We ran r2SCAN+D3 on LiMnPO4 (Pnma) (remark: D3 may have made this false) and found that its spin moment of Mn is 4.19 μB. In the lab, it shows an ordered moment of 4.29 μB (olivine, for Mn).